Cd₃ZnO₄ (C2/m) by MACE-MPA-0 (machine-learned potential) => V/N 12.7 Å3/atom
InI (indium(I) iodide) (Cmcm) by r²SCAN => V/N 37.9 Å3/atom; vs observed: volume = 37.20 Å³/atom (diffraction)
HfAl3 (Fmmm) by SevenNet-0 (machine-learned potential) => V/N 17.2 Å3/atom
NaMgSb (Cmc2₁) by r²SCAN => V/N 32.4 Å3/atom; vs observed: NaMgSb (P4/nmm): volume = 27.57 Å³/atom (diffraction)
ThSi2-type barium digermanide by GGA-PBEsol => V/N 27.3 Å3/atom; vs observed: volume = 27.93 Å³/atom (diffraction)
In₆Ga₄P₆Sb₃As (Pm) by GGA-PBE => V/N 27.3 Å3/atom
ZrTi₃S₆O₂ (Amm2) by MACE-MPA-0+D3(BJ) (machine-learned potential) => V/N 17.3 Å3/atom
In₃Ga₅As₈ (Amm2) by LDA => V/N 24.1 Å3/atom